DFT results

## rhombohedral AlBNAs (space group No. 160), -3% biaxial strain in the (11-20) plane
PET-OMAD-S (machine-learned potential) results
energy relative to the unstrained cell: 24.08 meV/atom
mean in-plane stress, positive in tension: -10.97 GPa

## Cd3HgTe4 (space group R3m)
DFT-HSE06 results
remark: without LO-TO splitting
highest zone-center phonon frequency: 155 cm⁻¹

## cubic BaZn (space group No. 221)
DFT-PBEsol results
volume: 31.8 Å³ per atom

## orthorhombic GdIr3Pt2 (space group No. 65)
DFT-HSE06 results
density of states within about 0.4 eV of the Fermi level: 0.548 states/eV per atom
spin polarisation near the Fermi level: 2.56 %
largest spin moment on one atom: 7.070 μB

## rhombohedral GdAlO3 (gadolinium aluminate) (space group No. 167)
PBEsol+U+D4 results
volume: 10.1 Å³ per atom
experimental value: GdAlO3 (Pnma): volume = 10.38 Å³/atom (295 K, diffraction)

## monoclinic Al3GaP2Sb2 (space group No. 5)
AK13 results
calculated band gap: 2.01 eV

## trigonal ZrSn2S4Se2 (space group No. 156), at 2 GPa
HSE06+D3(BJ) results
lowest optical phonon at the zone centre (negative if imaginary): 33.29 cm⁻¹

## RuPt3 (space group I4/mmm)
DFT (LDA) results
volume: 14.4 Å³ per atom